Computed values

At the r2SCAN+D4 level, C4H10N12O8 [C2/c] (at 3 GPa) shows a V/N of 8.7 Å³ per atom. When C4H10N12O8 (C2/c) at ambient pressure is measured, the volume is 10.27 Å³/atom (296 K, diffraction). According to DFT-HSE06, MgO [Fm-3m] has a calculated minimum direct band gap of 6.562 eV. Experimentally, it has a band gap of 7.7 eV (direct, optical). According to DFT-r2SCAN, Ga2Al6N4Sb3As [#8] has a lattice constant a of 12.96 Å, a b of 8.222 Å, a unit cell dimension c of 6.267 Å, a volumetric mass density of 4.522 g/cm³, an average nearest-neighbor distance of 2.139 Å and a β (conventional cell) of 118.7 degrees. According to PET-MAD-S 1.6 (machine-learned potential), NaLa2TlSe3S [#12] (C2/m order with 50% unlike pairs) has a shear sound speed (polycrystalline) of 1.926 km/s and an elastic Debye temperature θD of 205.2 K. At the PBEsol+DMFT level, ZrCrP [Pnma] shows a maximum long-time d-shell magnetic moment in the paramagnetic phase of 1.460 μB, a largest instantaneous d-shell moment m_inst of 2.459 μB and a quasiparticle mass enhancement of 2.684. At the vdW-DF3-opt2 level, RhGa2 [#123] (remark: without LO-TO splitting) shows a highest phonon wavenumber at q = 0 (without LO–TO splitting) of 249 cm⁻¹. According to DFT-HSE06, lanthanum vanadate (LaVO4) [#88] has a calculated bandgap of 4.77 eV. As measured, LaVO4 (monoclinic monazite, P21/c) has a band gap of 3.5 eV (powder). At the MACE-MPA-0 (machine-learned potential) level, SrCoAl2 [Cmcm] shows a B0 of 56 GPa. According to DFT-PBEsol, V6PdPt [#200] has an electronic density of states near the Fermi level (within about 0.2 eV) of 1.473 states/eV per atom. At the DSH level, InGa5P2As4 [#6] shows a calculated minimum direct band gap of 1.483 eV. At the DFT-HSE06 level, Fe2Co3PdNi2 [Cmmm] shows a net magnetization of 1.69 μB per atom. At the SG4 level, Cu2CdHfSe4 [P1] (remark: doubtful: it includes the strain energy of another functional's geometry) shows an energy per atom referenced to the I-42m atomic arrangement of 59.24 meV/atom. According to PBEsol+DMFT, MoSiO2 [#156] (at 2 GPa) has a maximum long-time d-shell magnetic moment in the paramagnetic phase of 0.108 μB, a largest instantaneous d-shell moment m_inst of 1.622 μB and a quasiparticle mass enhancement of 1.098. According to r2SCAN+rVV10, ScGe3BiTe6 [R3m] (at 2 GPa) has a (V − V0)/V0 of -5.322 %. According to SevenNet-0 (machine-learned potential), Y2CoMnCSi2 [#8] has a B0 of 121 GPa. According to DFT-PBEsol, Rh6AgAuZn4 [#139] has an electronic density of states near the Fermi level (within about 0.4 eV) of 1.108 states/eV per atom, a Voigt–Reuss–Hill shear modulus of 66.20 GPa, an E_VRH of 178.7 GPa, a single-crystal elastic constant C11 of 309.0 GPa, a single-crystal elastic constant C12 of 100.4 GPa and a single-crystal elastic constant C13 of 184.1 GPa. At the DFT-r2SCAN level, BaAg2P2 [I4/mmm] shows a formation energy per atom of -0.53 eV per atom. At the DFT-r2SCAN level, Sc2Ni8ZnAu [#115] shows a lattice constant a of 4.756 Å, a unit cell dimension c of 6.732 Å, a volumetric mass density of 8.964 g/cm³ and an average nearest-neighbor distance of 2.492 Å. At the HISS+SOC level, TaPtGe [#11] shows a V/N of 15.9 Å³ per atom. At the DFT-PBEsol level, Hf5C4O [R-3m] (-2% uniaxial strain along [11-20]) shows a calculated bandgap of 0.00 eV. According to PET-OMat-S (machine-learned potential), Ga2AlB2N5 [R3m] (at 6 GPa) has a V/N of 9.0 Å³ per atom. According to DFT-r2SCAN, RePd5 [#65] (+2.4% biaxial strain in the (001) plane) has an electronic density of states near the Fermi level (within about 0.2 eV) of 0.863 states/eV per atom, an energy difference ΔE with respect to the unstrained lattice of 13.35 meV/atom and an average in-plane normal stress (+ tensile, − compressive) of 5.630 GPa. At the B3LYP level, Sn2NiF6 [#147] (spins ferromagnetic) shows a calculated bandgap of 4.53 eV. According to DFT-r2SCAN, Zr2VAl3 [#166] (spins alternating (10-10) planes) has a net magnetization of 0.00 μB per atom. At the PBE0 level, C16H6N4O4 [#4] (at 3 GPa) shows a calculated bandgap of 2.45 eV. According to DFT-r2SCAN, TaRhCo2 [#123] has a lattice constant a of 3.718 Å, a unit cell dimension c of 3.671 Å, a volumetric mass density of 13.14 g/cm³, an average nearest-neighbor distance of 2.613 Å, a shortest bond length from Co to its first coordination sphere of 2.613 Å and a maximum distance from Co to its first-shell neighbors of 2.629 Å. According to DFT-r2SCAN, OI-hafnia (+1% uniaxial strain along [100]) has an energy difference ΔE with respect to the unstrained lattice of 1.105 meV/atom and a uniaxial stress (tension positive) of 3.562 GPa. According to MACE-MPA-0 (machine-learned potential), Cs2Al2Se3S [Pm] has a lowest optical phonon frequency at Γ (imaginary shown as negative) of 31.53 cm⁻¹. At the PET-OMat-S (machine-learned potential) level, MnFe4Ni3 [#5] shows a B0 of 58 GPa. According to HSEsol, Sc5Sb4S [#139] has an electronic density of states near the Fermi level (within about 0.2 eV) of 0.202 states/eV per atom. At the PET-MAD-S 1.6 (machine-learned potential) level, HfNb2MoC4 [#12] shows a V/N of 11.2 Å³ per atom. At the AM05 level, TaRuCoAl [#47] shows a net magnetization of 0.14 μB per atom.